Benchmark for C4H10Cl2N10Zn (C2/c)

Volume. Calculations give 10.8 Å³/atom with rVV10, 11.03 Å³/atom with HSE06+D3, 10.73 Å³/atom with PET-MAD-S 1.6+D3(BJ) (machine-learned potential), 10.58 Å³/atom with r2SCAN+rVV10 and 10.69 Å³/atom with r2SCAN+D3(BJ). In the lab it is 11.06 Å³/atom (120 K, diffraction).